compound & symmetry & system & functional & remark & result & expt. \\
\hline
SrRuO3 & I4/mcm & - & HSE06 hybrid DFT & - & volume 12 Å³/atom & SrRuO3 (Pnma): volume = 12.08 Å³/atom (diffraction) \\
tetragonal Zn₂SnTe₄ & P-42m, #111 & - & r2SCAN meta-GGA & - & energy of formation -0.4 eV/atom & - \\
tetragonal InAl₃P₄ & P-4m2, #115 & at 0.5 GPa & r2SCAN meta-GGA & - & lattice constant a 3.933 Å; lattice constant c 11.14 Å; density 3.079 g/cm³; mean distance to the nearest neighbour 2.391 Å; shortest distance from In to its first shell of neighbours 2.519 Å; longest distance from In to its first shell of neighbours 2.519 Å & - \\
cubic MgY₂Ag & Fm-3m, #225 & - & AM05 & - & energy of formation -0.2 eV/atom & - \\
tetragonal MgZrRuAg & P4mm, #99 & - & TM & - & volume 18 Å³/atom & - \\
trigonal BeZn₂Te₃ & P3m1, #156 & - & r2SCAN meta-GGA & without LO-TO splitting & top optical phonon 462 cm-1 & - \\
orthorhombic PbZn₃Se₃Te & Pmm2, #25 & - & DFT-LDA & - & energy of formation -0.4 eV/atom & - \\
rhombohedral Ba₄MgTe₅ & R-3m, #166 & - & HSE06 hybrid DFT & - & volume 40 Å³/atom & - \\
tetragonal Sn₃Ge₂C & I-4m2, #119 & - & DFT-LDA & - & volume 24 Å³/atom & - \\
orthorhombic RbHS & Cmcm, #63 & at 6 GPa & HSE06 hybrid DFT & - & computed band gap 3.9 eV & - \\
tetragonal Ti₂WAl & P4/mmm, #123 & - & r²SCAN-L & - & volume 16 Å³/atom & - \\
orthorhombic Rb₂SICl₃Br₂ & Fmm2, #42 & on the lattice of Cs2SICl3Br2 & r2SCAN meta-GGA & - & computed band gap 1.6 eV & - \\
monoclinic Te₄Sb₃AsI₄ & Cm, #8 & - & r²SCAN+D3(BJ) & - & density 5.545 g/cm³; mean distance to the nearest neighbour 2.930 Å; lattice constant a 13.93 Å; lattice constant b 8.452 Å; lattice constant c 10.06 Å; β of the conventional cell 132.5 ° & - \\
monoclinic MgGeO₃ & C2/m, #12 & - & r2SCAN meta-GGA & - & volume 11 Å³/atom & MgGeO3 (C2/c): volume = 10.88 Å³/atom (293 K, diffraction) \\
tetragonal SnSi₄C₅ & I-4, #82 & - & r2SCAN meta-GGA & - & computed smallest direct gap 2.501 eV & - \\
tetragonal LuLi₅F₈ & I-4m2, #119 & - & r²SCAN+SOC & - & computed band gap 7.6 eV & - \\
Pb2NiF6 & P-3 & - & r²SCAN+rVV10 & - & lowest optical phonon at the zone centre (negative if imaginary) 45.39 cm⁻¹ & - \\
Zn3HgSSe2Te & Pmm2 & - & HSE06 hybrid DFT & - & energy of formation -0.7 eV/atom & - \\
trigonal RbGeSbBr₆ & P312, #149 & -1% uniaxial strain along [0001] & optB88-vdW & doubtful: it relaxed to a cell whose proportions differ from the given one's by over 8% & energy relative to the unstrained cell 0.108 meV/atom; uniaxial stress, positive in tension -0.094 GPa & - \\
monoclinic Sc₄Si₃GeO₁₄ & Pm, #6 & - & DFT (PBEsol) & - & lowest optical phonon at the zone centre (negative if imaginary) 136.1 cm⁻¹; mean electronic relative permittivity 3.878; long-wavelength refractive index (mean over directions) 1.969 & - \\
TaPdGe2 & P4/nmm & - & HSE06 hybrid DFT & - & bulk modulus 168 GPa & - \\
RbAlF4 & P4/mmm & - & r2SCAN meta-GGA & without LO-TO splitting & top optical phonon 676 cm-1 & - \\
tetragonal Li₂TlGaTe₄ & I-4, #82 & +1% uniaxial strain along [001] & r²SCAN0 & - & computed band gap 2.4 eV & - \\
rhombohedral BeCd₂ZnTe₄ & R3m, #160 & +1% biaxial strain in the (0001) plane & HSE06 hybrid DFT & - & volume 31 Å³/atom & - \\
trigonal BaCe₂Se₃ & P-3m1, #164 & - & DFT (PBEsol) & - & transverse speed of sound in a polycrystal 2.291 km/s; elastic Debye temperature 250.0 K & - \\
rhombohedral Al₅P₃Sb₂ & R3m, #160 & - & r2SCAN meta-GGA & - & energy of formation -0.5 eV/atom & - \\
tetragonal In₃BSb₄ & I-42m, #121 & - & r2SCAN meta-GGA & - & energy of formation 0.0 eV/atom & - \\
tetragonal Ba₂Y₂LiAg₃ & I4mm, #107 & -0.5% uniaxial strain along [001] & LAK & - & density of states within about 0.2 eV of the Fermi level 0.874 states/eV per atom & - \\
Rb2AuCuSe2 & C2/m & - & WC & - & computed band gap 1.3 eV & - \\
cubic SnPtGe & F-43m, #216 & - & DFT-LDA & - & energy of formation -0.4 eV/atom & - \\
tetragonal SiC & P4₂/mnm, #136 & - & PET-OMAD-S+D3(BJ) (machine-learned potential) & - & volume 11 Å³/atom & SiC (R3m): volume = 10.33 Å³/atom (diffraction) \\
rhombohedral MgCd₂Hg₂Te₅ & R3m, #160 & +1% biaxial strain in the (0001) plane & PET-OMat-S+D3(BJ) (machine-learned potential) & without LO-TO splitting & top optical phonon 257 cm-1 & - \\